Computed values

At the HSE06@PBE level, a sheet of GaSe (space group P-6m2) (4 layers) shows a calculated bandgap energy of 1.77 eV. Experimentally, GaSe (two tetralayers, P-6m2) has a band gap of 3.0 eV (few layers, film, 2 layers, 77 K, STS).
At the GGA-PBEsol level, the (111) facet of AuCu3-type ScPd<sub>3</sub> (6.8 Å film) shows a calculated bandgap energy of 0.00 eV.